Calculated properties

Within r2SCANh, TlPrTe2 (R-3m) (remark: 4f levels left out) is found to have a calculated lowest direct bandgap of 2.05 eV and a calculated band gap including spin-orbit coupling of 1.19 eV. The (101) surface of As2Se2S (C2/m) was studied in r2SCAN+rVV10, where its surface energy γ equals 0.2 J m⁻². A (01$\bar{1}$2)-oriented surface of PdAlO$_{2}$ (#166) was studied in r²SCAN, where its surface energy γ equals 1.3 J m⁻². Within r²SCAN, the (20-21) surface of Zr4Zn3 (P6/mmm) is found to have a surface energy γ of 1.7 J m⁻². A mercury-on-tellurium antisite in MgHg$_{3}$Te$_{4}$ (#215) was studied in the study of a defect in DD-RSH-CAM (with r2SCAN+rVV10's lattice and size correction), where its DD-RSH-CAM donor ionization energy equals 0.14 eV and its deepest defect level from the nearest band edge (DD-RSH-CAM) equals 0.14 eV. MgBe$_{2}$Te$_{3}$ (#9) was studied in vdW-DF3-opt2, where its formation energy equals -0.5 eV/atom. LaMgAg$_{4}$ (#65) was studied in r²SCAN, where its D$_{calc}$ equals 7.64 g/cc, its decomposition energy (negative if stable) equals 36 meV per atom, its cohesive energy (E$_{coh}$) equals 3.08 eV/atom and its electronic density of states at the Fermi level N(E$_{F}$) equals 0.59 per eV per atom. As measured, ZnP2 (P43212) has a smallest direct gap of 2.46 eV (optical spectra). α-ZnP2 (P43212) was studied in evGW0 from r2SCAN, where its minimum vertical QP gap in eigenvalue-only self-consistent GW with fixed W (evGW0) equals 2.48 eV. Within r²SCAN, Cu$_{2}$Ga$_{2}$TeS$_{3}$ (#5) is found to have a formation energy of -0.6 eV/atom. Within r²SCAN, BaSr$_{2}$O$_{3}$ (#164) is found to have a shear modulus of 50 GPa and an elastic modulus of 126 GPa. Within r²SCAN, ZnInAlTe$_{4}$ (#82) is found to have a cell volume per atom of 33 Å³/atom. Within r2SCAN+rVV10, Ba$_{2}$Sr$_{6}$Ag (#225) is found to have a shear modulus of 6 GPa and an elastic modulus of 15 GPa.